{"formula": "ScRu4Sn3", "sg": "I4/mmm", "xc": "phonons alone in r2SCAN, at 300 K", "mean free path of electrons at 300 K in r2SCAN [nm]": 44.9}
{"formula": "Cd4TeS3", "sg": "R3m, No. 160", "xc": "r²SCAN", "mean electron effective mass [m_e]": 0.13}
{"formula": "Ag3MgSc4 (112)", "sg": "Pmmm, No. 47", "xc": "r²SCAN", "surface energy [J/m2]": 1.22}
{"formula": "Rh8TmCa3", "sg": "R3m, No. 160", "xc": "linear response in r2SCAN", "electron-phonon coupling λ in r2SCAN, with any correction for spin-orbit coupling": 0.86}
{"formula": "Ti5Ca3O12", "sg": "Ia-3d, No. 230", "xc": "r²SCAN", "volume [Å³/atom]": 12.4}
{"formula": "Pd3SrO6", "sg": "Cmmm, No. 65", "case": "temperature: 300", "xc": "Boltzmann equation in the hybrid HSE06", "mean lattice thermal conductivity at 300 K by the Boltzmann equation in HSE06 [W/(m K)]": 46.08, "lattice thermal conductivity in its worst direction at 300 K by the Boltzmann equation in HSE06 [W/(m K)]": 42.71, "ratio of the best direction's lattice thermal conductivity to the worst's at 300 K by the Boltzmann equation in HSE06": 1.22, "mean width of the phonons, as a share of their frequency, at 300 K by the Boltzmann equation in HSE06 [%]": 0.46, "share of the lattice thermal conductivity that is tunnelling between modes at 300 K by the Boltzmann equation in HSE06 [%]": 0.46}
{"formula": "Sc2MgO4", "sg": "Fd-3m, No. 227", "xc": "HSE06", "net magnetic moment [μB/atom]": 0.00}
{"formula": "scheelite-type barium molybdate", "xc": "HSE06", "volume [Å³/atom]": 16.9, "measured": "volume 16.67 Å³/atom (298 K, diffraction)"}
{"formula": "LiMg3Ga3", "sg": "C2/m", "case": "(001) surface", "xc": "r²SCAN", "remark": "perhaps lowered by a distortion", "surface energy [J/m2]": 0.67}
{"formula": "RhAlO3", "sg": "P63/mmc, No. 194", "xc": "HSE06", "calculated least direct gap [eV]": 3.85, "calculated band gap with spin-orbit coupling [eV]": 3.85}
{"formula": "Fe7Ga3", "sg": "C2/m", "xc": "r2SCAN+DMFT at 600 K with a fixed double counting", "resistivity's change with a tenth of the assumed scattering rate [%]": 4, "paramagnet's power factor at 600 K by DMFT [μW/(cm K²)]": 0.1, "electrons' thermal conductivity at 600 K by DMFT [W/(m K)]": 11.0}
{"formula": "Y5Si2Sb2", "sg": "Cmce, No. 64", "xc": "r²SCAN", "volume [Å³/atom]": 26.1}